evGW0@r2SCAN run on C14H14Cl2N2OZn (P-1) finished: calculated direct band gap = 4.313 eV
SOGGA run on YTaN2O (Pmc21) finished: calculated direct band gap = 2.565 eV [measured: YTaN2O (alloy, Pnma): band gap = 2.1 eV (diffuse reflectance)]
r2SCAN+rVV10 run on Ag6Si2O7 (C2/m) finished: calculated direct band gap = 0.481 eV
HISS run on LaHO2 (P21/m) finished: calculated direct band gap = 6.441 eV
HSE run on Mg3BN3 (P4/mmm), uniaxial strain ∥ [001]: +1% finished: calculated direct band gap = 1.671 eV, strain-induced change in total energy = 0.844 meV/atom, axial stress under uniaxial loading (tensile positive) = 2.699 GPa
rVV10 run on C2N4O4Se3 (C2/c), fixed C2N4O4S3 cell finished: calculated direct band gap = 0.884 eV
DD-RSH-CAM run on C5H10N10O2 (P-1), at 2 GPa finished: calculated direct band gap = 6.865 eV
GW (G0W0 from PBE) run on ordered GeS0.5Se0.5 (Pmn21) finished: calculated direct band gap = 1.435 eV [measured: GeS0.5Se0.5 (alloy, Pnma): smallest direct gap = 1.38 eV (polarised absorption and photoreflectance)]
LC-ωPBE run on AgGeSeF (P4/nmm) finished: calculated direct band gap = 6.408 eV
HSE run on SnPbSeTe (R3m) finished: calculated direct band gap = 0.433 eV
HSE run on In2Al3As3Sb2 (Imm2) finished: calculated direct band gap = 1.024 eV
LDA run on C2N2Se3 (Pnma), at p = 3 GPa finished: calculated direct band gap = 1.421 eV
HSE06+D3(BJ) run on LiZnCl3 (Cmc21) finished: calculated direct band gap = 5.907 eV
sX-LDA run on stibnite Sb2S3 (Pnma), -0.75% uniaxial strain along [001] finished: calculated direct band gap = 1.592 eV [measured: unstrained Sb2S3 (Pnma): smallest direct gap = 1.72 eV (single crystal, optical absorption)]
rVV10 run on C7H10N2O2 (P-1) finished: calculated direct band gap = 4.234 eV
LDA run on Pb2Zn3Se5 (R3m), at p = 3 GPa finished: calculated direct band gap = 0.872 eV
HSE06+D3 run on C7H8O2Te (P-1) finished: calculated direct band gap = 2.994 eV
vdW-DF-cx run on Na2TeCl4Br2 (I4/mmm) finished: calculated direct band gap = 2.272 eV
evGW@r2SCAN run on La2Hf2SiO9 (C2/m) finished: calculated direct band gap = 7.572 eV
r²SCAN run on ZnAl2HfN4 (I-42m) finished: calculated direct band gap = 3.721 eV
GGA-PBEsol run on RbKZnTe (F-43m) finished: calculated direct band gap = 1.700 eV
HSE06+D3 run on HgCl2 (Pnma), +4.5% biaxial strain in the (100) plane finished: calculated direct band gap = 4.512 eV, strain-induced change in total energy = 5.092 meV/atom, average of the two in-plane principal stresses (tension taken as positive) = 0.586 GPa [measured: unstrained HgCl2 (Pnma): band gap = 4.4 eV]
GW (G0W0 from PBEsol) run on Pb2SnO4 (I4/mmm), at p = 12 GPa finished: calculated direct band gap = 2.761 eV
r2SCAN+rVV10 run on Pb2HgS2Br2 (C2/m), on the lattice of Pb2HgS2I2 finished: calculated direct band gap = 2.657 eV
evGW0@r2SCAN run on C2F6Se (P21/m), at p = 3 GPa finished: calculated direct band gap = 6.532 eV
B1WC run on Cd2Hg3S2Se3 (Cm), (100) in-plane biaxial strain of -3.6%, no out-of-plane cell relaxation finished: calculated direct band gap = 0.603 eV
HSE run on Ga2S2Te (I41md), uniaxial ε_[100] = +1%, ε_⊥ = 0 finished: calculated direct band gap = 3.178 eV, strain-induced change in total energy = 0.219 meV/atom, axial stress under uniaxial loading (tensile positive) = 0.489 GPa
revTPSS run on ordered Ge0.875Si0.125 (P-4m2), uniaxial strain ∥ [100]: +1% finished: calculated direct band gap = 0.412 eV
HSE run on Y4Ti3O12 (R-3) finished: calculated direct band gap = 4.463 eV
HSE06+D3(BJ) run on C6H3I2NO3 (P-1) finished: calculated direct band gap = 2.745 eV
mBJ run on brownmillerite Sr2In2O5 (Ima2), uniaxial strain ∥ [010]: -1.5% finished: calculated direct band gap = 2.741 eV
HSE06@PBE run on HfZrSn2S8 (C2/m), -2.4% equibiaxial strain in (001) finished: calculated direct band gap = 1.103 eV